Calculated properties

## rhombohedral NaFeO3 (R-3c, no. 167)
HSE06 results
remark: not the ground state
aggregate shear-wave velocity VS: 4.175 km s⁻¹
Debye temperature from elastic wave velocities: 656.2 K

## rhombohedral ordered In0.75Ga0.25Se (R3m, no. 160)
r2SCAN+D3(BJ)-ATM results
orientationally averaged effective hole mass (harmonic average): 0.246 m_e

## cubic LaRhTe (F-43m, no. 216)
r2SCAN results
mass per unit volume: 8.011 g/cm3
mean nearest-neighbour distance: 2.919 Å
unit-cell edge length a: 6.741 Å
mean La-site bond distance (CN = 4): 2.919 Å

## CaInAlCl5F (P1)
HSE06 results
formation enthalpy: -2.03 eV per atom

## monoclinic SrBiBS4 (C2/m, no. 12)
r2SCAN results
orientationally averaged effective hole mass (harmonic average): 0.645 m_e
highest phonon frequency at q = 0 for the cell used in the calculation: 903.8 cm⁻¹

## rhombohedral YGa3N4 (R3m, no. 160)
HSE06 results
theoretical band gap: 2.50 eV

## GeSn9 (R3m), +3% biaxial strain in the (0001) plane
SCAN results
density of states within about 0.2 eV of the Fermi energy: 0.112 states/eV per atom

## tetragonal BaSrLi (I4mm, no. 107)
PET-MAD-S 1.6 (machine-learned potential) results
lowest zone-center optical phonon frequency (negative if imaginary): 58.01 cm⁻¹

## Nb6Cr (C2/m)
MACE-MPA-0 (machine-learned potential) results
remark: without LO-TO splitting
highest-frequency Γ mode without LO–TO splitting: 225 cm⁻¹

## cubic NaSrAlH6 (F-43m, no. 216)
r2SCANh results
theoretical smallest valence-to-conduction band gap at the same k-point: 3.805 eV

## orthorhombic In2GaBSb2As2 (Pmm2, no. 25)
HSE06 results
formation enthalpy: 0.00 eV per atom

## tetragonal MgHfZn6 (P4/mmm, no. 123)
PBEsol results
elastic stiffness c33: 102.0 GPa
elastic stiffness c44: 50.88 GPa
isotropic Poisson ratio (VRH): 0.320
longitudinal wave velocity of the polycrystalline aggregate: 4.154 km s⁻¹
aggregate shear-wave velocity VS: 2.136 km s⁻¹
Debye temperature from elastic wave velocities: 284.9 K

## tetragonal Mg3CuAg2 (P4/mmm, no. 123), on the lattice of Mg3AuAg2
MS-PBEl results
density of states within about 0.2 eV of the Fermi energy: 0.299 states/eV per atom

## ScInSSe (R3m)
r2SCAN results
Debye temperature from elastic wave velocities: 237.7 K

## Sn2TiS3Se3 (R3)
PBEsol results
density of states within about 0.2 eV of the Fermi energy: 0.213 states/eV per atom

## trigonal MgCd5S3Se3 (P3m1, no. 156)
MS2 results
remark: doubtful: it includes the strain energy of another functional's geometry
formation enthalpy: -0.73 eV per atom

## tetragonal HfTiSi (P4/nmm, no. 129), +2.4% uniaxial strain along [110], other dimensions held
HISS results
remark: without LO-TO splitting
highest-frequency Γ mode without LO–TO splitting: 367 cm⁻¹

## tetragonal thallium tetrafluoroaluminate (TlAlF4) (P4/mmm, no. 123)
PBEsol results
formation enthalpy: -2.93 eV per atom

## tetragonal CaMoSe4 (I4_1/a, no. 88)
PET-OMat-S (machine-learned potential) results
VRH shear modulus G: 8.69 GPa
Hill-averaged Young's modulus: 23.88 GPa
elastic stiffness c11: 51.78 GPa
elastic stiffness c12: 27.28 GPa
elastic stiffness c13: 25.44 GPa
elastic stiffness c33: 33.41 GPa

## orthorhombic dialuminum trisulfide (Al2S3) (Imm2, no. 44)
HSE06 results
theoretical smallest valence-to-conduction band gap at the same k-point: 3.055 eV
measured: Al2S3 (P61): band gap = 4.1 eV

## ferroelectric lithium metatantalate
HSE06 results
theoretical band gap: 4.92 eV
measured: band gap = 4.7 eV

## tetragonal ordered Ga0.2Al0.8N (I4/m, no. 87), +1.5% uniaxial strain along [001]
PET-OMAD-S (machine-learned potential) results
energy relative to the unstrained structure: 1.860 meV/atom
σ (uniaxial, tension positive): 4.482 GPa

## hexagonal ScTiN (P-6m2, no. 187)
MS1 results
atomic volume: 14.1 Å3/atom

## hexagonal InFeO3 (P63/mmc), at 12 GPa
HSE12s results
remark: not the ground state
atomic volume: 11.1 Å3/atom
measured: InFeO3 (P63/mmc) at ambient pressure: volume = 11.67 Å³/atom (296 K, diffraction)

## orthorhombic SrCaRh2Zn (Imm2, no. 44)
PET-OMat-S (machine-learned potential) results
atomic volume: 21.9 Å3/atom

## cubic Pt7Cu (Fm-3m, no. 225)
rev-vdW-DF2 results
lowest zone-center optical phonon frequency (negative if imaginary): 86.11 cm⁻¹

## rhombohedral trinickel carbide, -1% biaxial strain in the (10-10) plane
PET-OMAD-S (machine-learned potential) results
remark: without LO-TO splitting
highest-frequency Γ mode without LO–TO splitting: 719 cm⁻¹

## tetragonal Ti2Cu3Ga (P4/mmm, no. 123)
rVV10 results
formation enthalpy: -0.08 eV per atom

## tetragonal Ca2IrCdC (P4/mmm, no. 123)
SOGGA results
atomic volume: 19.8 Å3/atom

## rhombohedral ordered PbSe0.8Te0.2 (R-3m, no. 166)
r2SCAN results
lowest zone-center optical phonon frequency (negative if imaginary): 21.31 cm⁻¹

## tetragonal B2PAs (P-4m2, no. 115), +1.5% biaxial strain in the (100) plane, other dimensions held
optB86b-vdW results
energy relative to the unstrained structure: 6.819 meV/atom
average in-plane stress (tensile positive): 5.599 GPa

## orthorhombic Pd3Pt3Cu2 (Immm, no. 71)
HSE06 results
longitudinal wave velocity of the polycrystalline aggregate: 4.369 km s⁻¹
aggregate shear-wave velocity VS: 2.099 km s⁻¹
Debye temperature from elastic wave velocities: 289.9 K